DFT results

NbTc (Pm-3m); PBE; E$_f$: -0.35 eV per atom
Al2O3: α-Al2O3 with 3 H added, in charge state +1, structure 36ef7f; r2SCAN; energy referenced to the starting point: -1.16 eV
Sn in Cu at 375 °C; PBEsol; vacancy-impurity binding energy E$_B$: 0.367 eV; solute-induced relaxation volume: 10.0 Å3; attempt frequency (ν*): 3.15 THz
C49 TiSi2 (Cmcm); PBE; mean atomic volume: 14.3 A^3/atom [expt.: TiSi2 (Fddd): volume 14.14 Å³/atom (diffraction)]
osmium with successive overlayers of Co$_2$, Re$_1$ and Ag$_1$ (strain +0.5%); spin-polarised PBEsol; electronic work function φ: 4.77 eV; cap work of separation: 6.67 J/m²
Ac$_6$O$_8$(O$_2$) (P-1); r2SCAN; E$_f$: -3.38 eV per atom
Cu$_2$ZnGeO$_4$ (Pc); HSE06+D3; calculated min. direct gap: 1.15 eV; crystal density: 5.86 g/cm³; E$_{hull}$ (compound itself excluded from the hull): 136 meV/atom
AcSi2P2N7 (Pmn21), (010) surface; r2SCAN; ionization energy: 5.00 eV
Zn in Al3Ga33N36; VASP (HSE06 on PBE+U geometries); classical barrier for hole capture: 0.113 eV; photoluminescence (PL) transition energy: 2.56 eV
LuZrPd$_2$ (P4/mmm); r2SCAN; E$_f$: -0.75 eV per atom
Au$_3$Cd(114) surface (I4/mmm); PBE; work function Φ: 4.81 eV
InTe$_3$ (P-3m1); rev-vdW-DF2; mean atomic volume: 35.7 A^3/atom
Mn$_3$SnC (Pm-3m); r2SCAN; calculated band gap: 0.00 eV
Ca$_3$Mg(110) surface (Pm-3m), alternative slab cut; PBE; surface energy per unit area: 0.57 J/m²
AuTh$_2$N$_2$(103) surface (I4/mmm); r2SCAN; work function Φ: 2.68 eV
CuAlS2 (P-4m2), (100) surface, against: water; band alignment (HSE06, as a correction to r²SCAN+rVV10); HER driving force of conduction-band electrons at pH 7 from HSE06: 0.87 eV; HSE06 driving force for water oxidation at pH 7: 0.83 eV; HSE06 minimum band-edge margin for overall water splitting at neutral pH: 0.83 eV
MgIn2S4 (Fd-3m); r²SCAN+rVV10; net spin moment: 0.00 μB per atom
Rb$_2$Sn$_2$O$_3$ (Pmma); r2SCAN; mean atomic volume: 23.4 A^3/atom [expt.: Rb2Sn2O3 (R-3m): volume 23.07 Å³/atom (diffraction)]
LuSi (lutetium monosilicide) (I4$_1$/amd), (001)-oriented surface; PBE; work function Φ: 2.64 eV
ErNiBi (F-43m); LDA (remark: 4f moments left out); net spin moment: 0.00 μB per atom
900 °C-grown Ge with 10^20/cm³ Ga doping; VASP (PBEsol); log₁₀ of the free-hole density n$_h$ in cm⁻³: 20.00; log₁₀ of the solute saturation concentration in cm⁻³: 20.96; chemical potential excess over saturation: -0.730 eV
GaSb, doped with 10^20.4 cm⁻³ Be, grown at 700 °C with anion share 0.8; VASP (PBEsol with hybrid band edges) (remark: in holes, at the solubility limit); base-10 logarithm of the doping limit per cm³: 20.04
Ca3AuN (Pm-3m), (310) surface; PBE; surface energy per unit area: 0.71 J/m²
Mg$_2$InNbO$_6$ (P-1); r²SCAN+rVV10; E$_f$: -2.68 eV per atom